Formula & Symmetry & Method & Single-crystal elastic constant C33 [GPa] & Single-crystal elastic constant C44 [GPa] & Single-crystal elastic constant C66 [GPa] & experiment \\
\hline
manganese aluminum oxide spinel & - & LAK & 279 & 119 & 119 & C44 = 124.9 GPa (single crystal, Brillouin scattering) \\
half-Heusler hafnium nickel tin & F-43m, #216 & PBE & 238 & 73.2 & 73.2 & - \\
magnetite (ferrosoferric oxide) & - & AM05 & 243 & 63.4 & 63.4 & C44 = 97.1 GPa (magnetite, single crystal, 298 K) \\
Pb & Fm-3m & RPBE & 42.4 & 15.2 & 15.2 & C44 = 14.4 GPa (single crystal, 293 K, ultrasonic) \\